Computed values

* antifluorite sodium monoxide: r²SCAN0 (remark: without LO-TO splitting) top zone-centre optical mode 309 cm^-1
* C-type yttrium sesquioxide: r²SCANh (remark: without LO-TO splitting) top zone-centre optical mode 599 cm^-1; vs experimental value: highest zone-centre phonon 592 cm⁻¹ (powder, Raman)
* CaMgO2 (calcium magnesium dioxide) [#115]: HSE (remark: without LO-TO splitting) top zone-centre optical mode 494 cm^-1
* In4AsP3 [#38]: HSE (remark: without LO-TO splitting) top zone-centre optical mode 327 cm^-1
* Bi2Te3 [C2/m]: r²SCAN+rVV10 (remark: without LO-TO splitting) top zone-centre optical mode 145 cm^-1; vs experimental value: Bi2Te3 (R-3m): highest zone-centre phonon 132.1 cm⁻¹ (Raman)
* Bi24B2O39 [#1]: r²SCANh (remark: without LO-TO splitting) top zone-centre optical mode 915 cm^-1
* In2TeO6 (indium tellurate) [#150]: HSE (remark: without LO-TO splitting) top zone-centre optical mode 790 cm^-1
* LiCdBO3 (lithium cadmium borate) [#2]: r²SCANh (remark: without LO-TO splitting) top zone-centre optical mode 1280 cm^-1
* Cd2Zn2TeSe3 [C2]: r²SCANh (remark: without LO-TO splitting) top zone-centre optical mode 209 cm^-1
* PaScS4 [#166]: r²SCANh (remark: without LO-TO splitting) top zone-centre optical mode 319 cm^-1
* VMnBiO5 [#2]: r²SCAN+U (remark: without LO-TO splitting) top zone-centre optical mode 867 cm^-1
* SnMnNa2S4 [#5]: r²SCAN+rVV10 (remark: without LO-TO splitting) top zone-centre optical mode 359 cm^-1
* BaGa2O4 (barium gallate) [#173]: HSE (remark: without LO-TO splitting) top zone-centre optical mode 810 cm^-1
* LaCuW2O8 [P-1]: HSE (remark: without LO-TO splitting) top zone-centre optical mode 953 cm^-1
* NiMgSi2O6 [#15]: r²SCAN+U (remark: without LO-TO splitting) top zone-centre optical mode 1052 cm^-1
* FeMnY2O6 [#14]: r²SCAN+U (remark: without LO-TO splitting) top zone-centre optical mode 638 cm^-1
* BaCa2As2O8 [#148]: HSE (remark: without LO-TO splitting) top zone-centre optical mode 865 cm^-1
* α-dimanganese silicate: r²SCAN+U (remark: without LO-TO splitting) top zone-centre optical mode 945 cm^-1
* SnCrSbO6 [#102]: r²SCAN+U (remark: without LO-TO splitting) top zone-centre optical mode 782 cm^-1
* TlKBr4 [#52]: r²SCANh (remark: without LO-TO splitting) top zone-centre optical mode 206 cm^-1
* olivine magnesium orthogermanate: r²SCAN (remark: without LO-TO splitting) top zone-centre optical mode 802 cm^-1; vs experimental value: Mg2GeO4 (Fd-3m): highest zone-centre phonon 777 cm⁻¹ (powder, Raman)
* NaO3 (sodium ozonide) [#44]: r²SCAN+U (remark: without LO-TO splitting) top zone-centre optical mode 1101 cm^-1
* BeSiP2 [#122]: r²SCAN (remark: without LO-TO splitting) top zone-centre optical mode 595 cm^-1
* rynersonite (calcium metatantalate): HSE (remark: without LO-TO splitting) top zone-centre optical mode 922 cm^-1
* CaGeN2 [#122]: r²SCANh (remark: without LO-TO splitting) top zone-centre optical mode 806 cm^-1
* In2SiSe [#122]: r²SCANh (remark: without LO-TO splitting) top zone-centre optical mode 363 cm^-1
* MnUO4 (manganese monouranate) [#74]: r²SCAN+U (remark: without LO-TO splitting) top zone-centre optical mode 704 cm^-1
* Ga3In2Y3O12 garnet: r²SCANh (remark: without LO-TO splitting) top zone-centre optical mode 732 cm^-1
* Na2MnGeO4 [Pc]: r²SCAN (remark: without LO-TO splitting) top zone-centre optical mode 755 cm^-1
* Cu3ScSe3 [R-3]: HSE (remark: without LO-TO splitting) top zone-centre optical mode 223 cm^-1
* BaTa2O6 (barium metatantalate) [#162]: HSE (remark: without LO-TO splitting) top zone-centre optical mode 786 cm^-1
* CrAl3O6 [#146]: r²SCAN (remark: without LO-TO splitting) top zone-centre optical mode 741 cm^-1